Formula	Space group	Case	Method	Result	experiment
fcc Ir	-	+1.5% isotropic strain within the (001) plane	optB88-vdW	near-Fermi-level density of states (DOS, window half-width ≈ 0.2 eV) 1.004 states/eV per atom; average Fermi velocity 7.448 10⁵ m/s; free-carrier plasma energy averaged over all directions 10.31 eV; Drude plasma frequency for light polarized in the basal plane 10.38 eV; intraband plasma frequency ωp (E ∥ c) 10.17 eV; ⟨ρλ⟩ (orientational average) 3.737 10⁻¹⁶ Ω m²	Ir (Fm-3m): product of resistivity and mean free path = 3.8 10⁻¹⁶ Ω m² (film, 295 K, by Fuchs' model, Fuchs-Sondheimer fit of resistivity against thickness)
Li2AuGa	F-43m	-	DFT-LDA	near-Fermi-level density of states (DOS, window half-width ≈ 0.2 eV) 0.288 states/eV per atom; average Fermi velocity 10.55 10⁵ m/s	-
hcp Ag	P63/mmc	+0.5% isotropic strain within the (0001) plane	GFN1-xTB (tight binding)	softest optical mode frequency at q = 0 (negative if unstable) 68.07 1/cm	-
SiO2	Cc	-	GGA-PBEsol	elastic Debye temperature θD 424.2 K	SiO2 (low quartz, P3121): Debye temperature = 574 K (from elastic constants, from averaged shear and compressional velocities)
B2 NiAl	Pm-3m	-	GGA-PBE	near-Fermi-level density of states (DOS, window half-width ≈ 0.2 eV) 0.431 states/eV per atom; average Fermi velocity 6.806 10⁵ m/s	-
layered α-LiAlO2	-	+0.8% isotropic strain within the (11-20) plane	GGA-PBE	E_strain 1.080 meV per atom; avg. in-plane stress (+ = tension) 2.577 GPa	-
zinc blende BN	-	external pressure of 8 GPa	non-SCC DFTB (tight binding)	cell volume per atom 6.2 Å³ per atom	BN (F-43m) at ambient pressure: volume = 5.91 Å³/atom (diffraction)
LiYTe2	R-3m	-	r²SCAN+rVV10	average electron effective mass 0.39 m_e	-
InBSb2	P-4m2	-	GGA-PBEsol	E_form 0.40 eV per atom	-
B2NP	P-4m2	-1.5% biaxial strain in the (001) plane	r²SCAN	average electron effective mass 0.41 m_e	-
ZrSiC2	R3m	-	GGA-PBEsol	cell volume per atom 13.8 Å³ per atom	-
zinc blende InP	-	external pressure of 3 GPa	GW (G0W0 from LDA)	computed smallest direct gap 1.491 eV	InP (F-43m) at ambient pressure: band gap = 1.35 eV (300 K)